Calculated properties

Experiment gives unstrained Y2Mn2O7 (Fd-3m) a volume of 11.06 Å³/atom (298 K, diffraction). SevenNet-l3i5 (machine-learned potential) predicts that Y2Mn2O7 (Fd-3m) (-1.5% biaxial strain in the (001) plane) has an average volume per atom of 11.3 Å^3/atom.